rhombohedral TlPF6 (R-3m, #166) by LAK => calculated lowest direct bandgap 6.559 eV
orthorhombic Fe2Pt (Cmmm, #65) by DFT (r2SCAN) => magnetic moment per atom 2.1 μB/atom
monoclinic CdSbP (C2, #5), +1% [100] uniaxial strain by hybrid DFT (HSE06) => longest Cd–neighbour distance in the first coordination sphere 2.951 Å, average lateral strain -0.318 %
Al2WO6 (P-31m) by MGGAC => hole eff. mass (directional harmonic avg.) 0.828 m_0
tetragonal Al4PAs2Sb (I-4, #82), in the Ga4PAs2Sb lattice by r2SCANh => calculated energy gap 1.8 eV
SrPb5Te6 (C2/m) by DFT-PBEsol => formation enthalpy -0.6 eV/atom
orthorhombic Sn5GeC4 (Imm2, #44) by hybrid DFT (HSE06) => formation enthalpy 0.8 eV/atom
monoclinic Ga2Te2S (Cc, #9) by WC => electron band mass 0.40 m_0
Ti6AlSb2 (P-62m) by DFT-PBEsol (remark: doubtful) => electrical resistivity at 300 K 58 μΩ cm
tetragonal Zn2SeTe (I-42d, #122) by DFT-PBEsol (remark: doubtful) => direction-averaged optical dielectric constant 8.370, κ_l,avg (300 K) 10.67 W m-1 K-1, lattice thermal conductivity perpendicular to the c axis at 300 K 10.63 W m-1 K-1, lattice thermal conductivity κ_L along c at 300 K 10.74 W m-1 K-1, κ_l,avg (300 K, no isotope scattering) 11.05 W m-1 K-1, direction-averaged n(0) 2.893
cubic MgTiRuIr (F-43m, #216) by hybrid DFT (HSE06) => minimum optical phonon frequency ω_min at the Γ point (imaginary modes negative) 174.2 cm-1
beta-SrHN by DFT-PBEsol => mean atomic volume 14 Å^3/atom
Ba2BiSbO6 (R-3), -2% biaxial strain in the (0001) plane by TASK => calculated energy gap 2.9 eV
cubic Ba4Te3O (Pm-3m, #221) by PET-OMAD-S (machine-learned potential) => elastic Debye temperature θ_D 190.9 K
tetragonal LaScPt2Zn (I-4m2, #119), -1.5% (001) biaxial strain by DFT-PBEsol (remark: without LO-TO splitting) => maximum zone-center phonon frequency (no LO-TO splitting) 249 cm-1
AgZnVSO3 (P1) by DFT-PBEsol => direction-averaged optical dielectric constant 5.461, direction-averaged n(0) 2.337
RhPt2Sn (P4/mmm), +1.2% uniaxial strain along [110] by DFT (r2SCAN) (remark: without LO-TO splitting) => maximum zone-center phonon frequency (no LO-TO splitting) 199 cm-1
InSbSe3 (Cmc21), -1.5% uniaxial strain along [100] by MACE-MPA-0+D3(BJ) (machine-learned potential) => E_strained − E_unstrained 1.035 meV/atom, uniaxial tensile stress (negative in compression) -0.860 GPa
orthorhombic Ru2CuAl (Pmmm, #47) by MACE-MPA-0 (machine-learned potential) => formation enthalpy -0.1 eV/atom
CsKPbF6 (P312) by SevenNet-l3i5 (machine-learned potential) => single-crystal elastic constant C44 7.94 GPa, Hill-averaged Poisson ratio 0.315, v_L (polycrystal) 2.497 km s⁻¹, shear sound speed (polycrystalline) 1.297 km s⁻¹, elastic Debye temperature θ_D 148.1 K
orthorhombic CdHg2S2Se (Cmc2_1, #36) by M06 => calculated energy gap 1.5 eV
triclinic Ti8Al2BiSb (P-1, #2) by DFT-PBEsol => bulk modulus B_0 121 GPa
γ-Si3N4 (Fd-3m), +5.4% shear strain between [001] and [110] by r2SCAN+D3(BJ) (remark: without LO-TO splitting) => maximum zone-center phonon frequency (no LO-TO splitting) 1005 cm-1; vs experiment: unstrained Si3N4 (beta, P63/m): highest zone-centre phonon 1045 cm⁻¹ (ceramic, 300 K, micro-Raman)
triclinic KCaI2Br (P1, #1) by DFT (r2SCAN) (remark: without LO-TO splitting) => maximum zone-center phonon frequency (no LO-TO splitting) 200 cm-1